Computed values

phi-Al<sub>10</sub>Mn<sub>3</sub>
functional: DFT (r2SCAN)
average linear thermal expansivity at T = 300 K: 13.7 ppm/K
mean CLTE, 300 K to 1000 K: 15.0 ppm/K
mean linear CTE at 300 K (full QHA): 14.7 ppm/K
electronic thermal expansion coefficient α<sub>el</sub>: 0.1 ppm/K
mean Gruneisen coefficient γ(300 K): 1.62
thermal pressure slope α<sub>V</sub>·K<sub>T</sub> at 300 K: 4.0 MPa/K

Cd<sub>7</sub>ZnTe<sub>8</sub> (cadmium zinc telluride) (F-43m, no. 216)
functional: r2SCAN+rVV10
average linear thermal expansivity at T = 300 K: 5.3 ppm/K
mean CLTE, 300 K to 1000 K: 5.6 ppm/K
mean linear CTE at 300 K (full QHA): 5.6 ppm/K
mean Gruneisen coefficient γ(300 K): 0.58
thermal pressure slope α<sub>V</sub>·K<sub>T</sub> at 300 K: 0.69 MPa/K
zero-point volume expansion: 0.27 % of volume

FeSi-type RuGe
functional: DFT (r2SCAN)
average linear thermal expansivity at T = 300 K: 6.9 ppm/K
mean CLTE, 300 K to 1000 K: 7.3 ppm/K
mean linear CTE at 300 K (full QHA): 7.2 ppm/K
mean Gruneisen coefficient γ(300 K): 1.41
thermal pressure slope α<sub>V</sub>·K<sub>T</sub> at 300 K: 3.8 MPa/K
zero-point volume expansion: 0.29 % of volume

Mn<sub>3</sub>Co<sub>20</sub>B<sub>6</sub> (manganese cobalt boride) (Fm-3m, no. 225)
functional: DFT (r2SCAN)
average linear thermal expansivity at T = 300 K: 12.8 ppm/K
mean CLTE, 300 K to 1000 K: 14.4 ppm/K
mean linear CTE at 300 K (full QHA): 13.8 ppm/K
electronic thermal expansion coefficient α<sub>el</sub>: 0.2 ppm/K
mean Gruneisen coefficient γ(300 K): 2.09
thermal pressure slope α<sub>V</sub>·K<sub>T</sub> at 300 K: 7.7 MPa/K

BaCr<sub>2</sub>O<sub>4</sub> (barium chromium oxide) (Pmmn, no. 59)
functional: r2SCAN+U
average linear thermal expansivity at T = 300 K: 6.6 ppm/K
mean CLTE, 300 K to 1000 K: 7.9 ppm/K
mean linear CTE at 300 K (full QHA): 6.7 ppm/K
mean Gruneisen coefficient γ(300 K): 1.06
thermal pressure slope α<sub>V</sub>·K<sub>T</sub> at 300 K: 2.5 MPa/K
zero-point volume expansion: 0.67 % of volume

Ga<sub>3</sub>AlO<sub>6</sub> (gallium aluminum oxide) (P-1, no. 2)
functional: DFT (r2SCAN)
average linear thermal expansivity at T = 300 K: 5.0 ppm/K
mean CLTE, 300 K to 1000 K: 6.6 ppm/K
mean linear CTE at 300 K (full QHA): 5.0 ppm/K
mean Gruneisen coefficient γ(300 K): 0.95
thermal pressure slope α<sub>V</sub>·K<sub>T</sub> at 300 K: 2.7 MPa/K
zero-point volume expansion: 0.76 % of volume

YCuS<sub>2</sub> (yttrium copper sulfide) (P2<sub>1</sub>2<sub>1</sub>2<sub>1</sub>, no. 19)
functional: DFT (r2SCAN)
average linear thermal expansivity at T = 300 K: 15.1 ppm/K
mean linear CTE at 300 K (full QHA): 16.9 ppm/K
mean Gruneisen coefficient γ(300 K): 1.84
thermal pressure slope α<sub>V</sub>·K<sub>T</sub> at 300 K: 3.5 MPa/K
zero-point volume expansion: 0.58 % of volume
300 K volume: 20.33 Å³ per atom
observed: YCuS2 (Pnma): volume 21.06 Å³/atom (diffraction)

MgCu<sub>2</sub>GeSe<sub>4</sub> (I-42m, no. 121)
functional: DFT (r2SCAN)
average linear thermal expansivity at T = 300 K: 9.1 ppm/K
mean CLTE, 300 K to 1000 K: 9.8 ppm/K
mean linear CTE at 300 K (full QHA): 9.6 ppm/K
mean Gruneisen coefficient γ(300 K): 0.99
thermal pressure slope α<sub>V</sub>·K<sub>T</sub> at 300 K: 1.7 MPa/K
zero-point volume expansion: 0.48 % of volume